C2H4ONF (P-1): calculated and measured properties

### Volume
| source | value | notes |
|---|---|---|
| LDA | 7.658 Å³/atom | calculated |
| rev-vdW-DF2 | 8.772 Å³/atom | calculated |
| r2SCAN+rVV10 | 8.54 Å³/atom | calculated |
| r2SCAN+D3(BJ) | 8.464 Å³/atom | calculated |
| measured | 9.67 Å³/atom | diffraction |